## monoclinic SSeZr (Cm), 2D sheet, thickness 1 layer
LDA results
remark: doubtful: it includes the strain energy of another functional's geometry
heat of formation: -1.51 eV atom⁻¹

## orthorhombic germanium monosulfide, 2D sheet, thickness 1 layer
LDA results
E$_{vac}$ − E$_{CBM}$: 3.82 eV
measured: GeS (Pnma): electron affinity 4.11 eV (photoemission ionisation energy minus band gap)

## orthorhombic InN$_{2}$Sc(010) (Pmmn), t$_{film}$ = 6.9 Å
PBEsol results
specific surface energy: 1.05 J/m^2

## rhombohedral I$_{4}$LiNa$_{3}$ (R-3m)
r2SCAN results
remark: doubtful: it includes the strain energy of another functional's geometry
heat of formation: -1.57 eV atom⁻¹

## Ti3Pb, (0001) film, about 10 Å thick
PBEsol results
remark: doubtful: a missing or small moment may come from starting with too little spin, or none
electronic DOS in a window of about ±0.2 eV centered on the Fermi energy: 1.552 states/eV per atom

## HfTi3O8 (Immm), neutral Ti vacancy (site 2 of 2), 36-atom cell
PBE+U results
remark: doubtful: the moment doesn't fit the electron count, so bands are partly filled on this k-mesh
net magnetic moment of the simulation cell (spin only): 3.759 Bohr magnetons
maximum spin magnetic moment on a single atom: 0.807 Bohr magnetons

## NaCl (sodium chloride), (001)-oriented surface, t$_{film}$ = 11.2 Å
r2SCAN results
E$_{vac}$ − E$_{CBM}$: 1.09 eV
measured: NaCl (rock salt, Fm-3m): electron affinity 0.5 eV (single crystal, from lowering of Na work function at Na colloids in NaCl, photoconductivity versus photoemission threshold)

## Na2O (Fm-3m), neutral Na vacancy, 48-atom cell, O-rich
PBE results
formation energy: 0.42 eV

## monoclinic CaCdF$_{4}$ (C2/m)
SevenNet-l3i5 (machine-learned potential) results
average volume per atom: 13.9 A^3/atom

## monoclinic Hf$_{4}$O$_{20}$S$_{3}$Te (Pm)
PBE results
remark: doubtful
electron band mass: 2.09 m_e

## sodalite-type magnesium oxide
r2SCAN results
theoretical energy band gap: 3.33 eV
measured: MgO (rocksalt, Fm-3m): band gap 7.5 eV (approximate value)

## orthorhombic GeSi$_{5}$W$_{3}$ (Fmm2), point defect In$_{Si}$ (next to 1 Ge, 4 Si and 5 W), 6.67% In-doped
r2SCAN results
a: 4.597 Å
lattice parameter b: 13.79 Å
c-axis lattice parameter: 7.962 Å
average distance from the dopant site to its 10 nearest neighbors: 2.718 Å
per-atom volume change ΔV/V$_{0}$: 2.475 %

## cubic MgSe$_{8}$Y$_{4}$Zn (F-43m)
PET-OMAD-S (machine-learned potential) results
heat of formation: -1.60 eV atom⁻¹

## Bi$_{5}$SbSe$_{6}$Te$_{3}$, 2D sheet
r2SCAN results
mixing energy relative to isostructural Bi$_{5}$SbTe$_{9}$ and Bi$_{5}$SbSe$_{9}$ sheets: 22.18 meV atom⁻¹

## In₂GaAlN₄ (I-4), Nᵢ×, 32-atom cell, from the pure elements
PET-OMat-S (machine-learned potential) results
formation energy: 3.75 eV

## hexagonal BN (boron nitride) (P-6m2), 2D sheet, 3L
HSE06@PBE results
theoretical energy band gap: 5.75 eV
measured: BN (P-6m2): optical gap 5.83 eV (film, 1 layer, UV-vis absorption)